A Nb-for-Hf substitution in Hf2 Si2 Ta1 Zr1 (Fmm2) (1 in 12) was studied in DFT (r2SCAN), where its a equals 5.181 angstrom, its b-axis length equals 9.039 angstrom, its lattice constant c equals 9.168 angstrom, its ⟨d<sub>NN</sub>⟩ (dopant site, 15-fold coordination) equals 3.115 angstrom and its relative change in volume per atom equals -0.532 %. A Na-for-Ca substitution in Ca3 N1 Tl1 (Pm-3m) (1 in 24) was studied in DFT (r2SCAN), where its a equals 4.915 angstrom, its ⟨d<sub>NN</sub>⟩ (dopant site, 2-fold coordination) equals 2.617 angstrom and its relative change in volume per atom equals -0.070 %. La3Pt9AlB2 (P-3m1) was studied in DFT (r2SCAN), where its a equals 5.829 angstrom and its lattice constant c equals 9.232 angstrom. Al2BAs3 (Imm2) was studied in DFT (r2SCAN), where its a equals 3.769 angstrom, its b-axis length equals 11.43 angstrom and its lattice constant c equals 5.465 angstrom. Within DFT (r2SCAN), a Se-for-Te substitution (site 3 of 4) in Cd5 Te6 Zn1 (R3) (1 in 12) is found to have an a of 7.882 angstrom, a lattice constant c of 22.41 angstrom, a ⟨d<sub>NN</sub>⟩ (dopant site, 4-fold coordination) of 2.680 angstrom and a relative change in volume per atom of -1.647 %. Within DFT (r2SCAN), In substituting for Sn in ZnSnBi2 (I-42d) (1 in 8) is found to have an a of 6.492 angstrom, a lattice constant c of 13.13 angstrom, a ⟨d<sub>NN</sub>⟩ (dopant site, 4-fold coordination) of 2.905 angstrom and a relative change in volume per atom of -0.377 %. A Tl-for-Sn substitution in Cd3 Se4 Sn1 (I-42m) (1 in 4) was studied in DFT (r2SCAN), where its a equals 6.288 angstrom, its lattice constant c equals 12.53 angstrom, its ⟨d<sub>NN</sub>⟩ (dopant site, 4-fold coordination) equals 2.877 angstrom and its relative change in volume per atom equals -0.242 %. Within DFT (r2SCAN), a Hg-for-In substitution in In1 Mg2 Pt1 Sr1 (I4mm) (1 in 5) is found to have an a of 4.412 angstrom, a lattice constant c of 12.63 angstrom, a ⟨d<sub>NN</sub>⟩ (dopant site, 5-fold coordination) of 2.930 angstrom and a relative change in volume per atom of -0.623 %. Experiment gives Al1 Cl1 H4 Na2 O4 (P4/nmm) a = 7.541, c = 5.059 Å (single crystal, single-crystal X-ray diffraction). Al1 Cl1 H4 Na2 O4 (P4/nmm) was studied in DFT (r2SCAN), where its a equals 7.509 angstrom and its lattice constant c equals 4.999 angstrom. Sr substituting for Eu in EuRh3B (R-3m) (1 in 7) was studied in DFT (PBEsol), where its a equals 5.918 angstrom, its lattice constant c equals 7.250 angstrom, its ⟨d<sub>NN</sub>⟩ (dopant site, 12-fold coordination) equals 3.005 angstrom and its relative change in volume per atom equals 0.393 %. Within hybrid DFT (HSE06), Be1 Li2 Sn1 (F-43m) is found to have an a of 6.167 angstrom, a mass density of 4.011 g/cm3, a mean NN distance of 2.670 angstrom and a mean bond length at the Sn site for 8-fold coordination of 2.670 angstrom. Within DFT (r2SCAN), a Ge-for-In substitution (next to 4 P) in In4 N1 P3 (Amm2) (1 in 16) is found to have an a of 3.996 angstrom, a b-axis length of 8.027 angstrom, a lattice constant c of 11.31 angstrom, a ⟨d<sub>NN</sub>⟩ (dopant site, 4-fold coordination) of 2.316 angstrom and a relative change in volume per atom of -1.263 %.